1. CdSb2Sn in I-42d: PET-OMat-S (machine-learned potential) atomic volume 36 Å³/atom
2. WMo3N4 in P-6m2, -4.5% uniaxial strain along [0001]: LDA atomic volume 10 Å³/atom
3. MnFeCo in I4mm: MEAM (force field) atomic volume 12 Å³/atom
4. K2GeBr6 in Fm-3m: PBE atomic volume 33 Å³/atom
5. Zr2GeSiO8 in I-4, -1% biaxial strain in the (001) plane: CHGNet 0.3.0 (machine-learned potential) atomic volume 10 Å³/atom
6. ordered Si0.5Ge0.125Sn0.375 in Cm: r2SCAN atomic volume 26 Å³/atom
7. palladium: PBE atomic volume 15 Å³/atom; vs experimental value: volume = 14.75 Å³/atom (diffraction)
8. Al3NiRu2 in Pmmm, +1.5% [100] uniaxial strain: PET-MAD-S 1.6 (machine-learned potential) atomic volume 13 Å³/atom
9. ordered Zn0.5Hg0.5Se0.25Te0.75 in Cm: PET-OMAD-S (machine-learned potential) atomic volume 30 Å³/atom
10. AsAu4F in P-43m: PBEsol atomic volume 23 Å³/atom
11. iron monoaluminide in Pm-3m: r2SCAN atomic volume 12 Å³/atom; vs experimental value: volume = 12.32 Å³/atom (diffraction)
12. Fe2NiPt in Pmmm: SevenNet-0 (machine-learned potential) atomic volume 12 Å³/atom
13. BaO2STi in P4/mmm, P = 7.5 GPa: MACE-MPA-0+D3(BJ) (machine-learned potential) atomic volume 15 Å³/atom
14. Br3Li6N in C2/m: PBE atomic volume 19 Å³/atom; vs experimental value: Br3Li6N (Fm-3m): volume = 17.59 Å³/atom (diffraction)
15. ordered GaTe0.75Se0.25 in P3m1, biaxially strained by +2.25% in the (0001) plane: PBE+D3(BJ) atomic volume 29 Å³/atom
16. Ge2NiPt3Si2 in Pm, biaxially strained by +0.8% in the (010) plane: vdW-DF-cx atomic volume 15 Å³/atom
17. magnesium orthosilicate in P-3m1, biaxially strained by +3% in the (10-10) plane: PBEsol atomic volume 11 Å³/atom; vs experimental value: unstrained Mg2SiO4 (Pnma): volume = 10.37 Å³/atom (diffraction)
18. GaMn in P213: PBEsol atomic volume 13 Å³/atom
19. Co3Ge2Nb3Si in P-62m, biaxially strained by -1% in the (10-10) plane: PBEsol atomic volume 13 Å³/atom
20. Mg2O3Zn in P-3m1, -0.5% [0001] uniaxial strain: PBEsol atomic volume 9 Å³/atom
21. rock-salt ytterbium monoselenide in Fm-3m: r2SCAN atomic volume 25 Å³/atom; vs experimental value: volume = 26.09 Å³/atom (diffraction)
22. ordered In0.5Ga0.25Al0.25Sb0.25As0.75 in Pmm2, -1% [010] uniaxial strain: PET-OMAD-S (machine-learned potential) atomic volume 27 Å³/atom
23. Ba2O6ScTa in P4/mmm, biaxially strained by -2.4% in the (001) plane: PET-OMat-S (machine-learned potential) atomic volume 14 Å³/atom
24. CaCdPb in P-62m: PBEsol atomic volume 27 Å³/atom
25. ordered Co2Hf0.5Zr0.5Si2 in Cmmm, biaxially strained by +3% in the (001) plane: PET-OMat-S (machine-learned potential) atomic volume 14 Å³/atom
26. CuS in Fm-3m: rev-vdW-DF2 atomic volume 14 Å³/atom; vs experimental value: CuS (P63/mmc): volume = 17.01 Å³/atom (diffraction)
27. AlGaN3Sc in I4mm, biaxially strained by -3% in the (001) plane: PBEsol atomic volume 9 Å³/atom
28. CHfNTa in P3m1: PBE atomic volume 12 Å³/atom
29. VCr3Si4 in R3: PET-OMat-S (machine-learned potential) atomic volume 12 Å³/atom
30. Al2PAs in R3m, +0.75% biaxial strain in the (11-20) plane: PBEsol atomic volume 22 Å³/atom
31. rubidium aluminate in Fd-3m: RPBE atomic volume 17 Å³/atom; vs experimental value: volume = 15.47 Å³/atom (diffraction)
32. Al5CoCuIrRu2 in Pm: SevenNet-0 (machine-learned potential) atomic volume 13 Å³/atom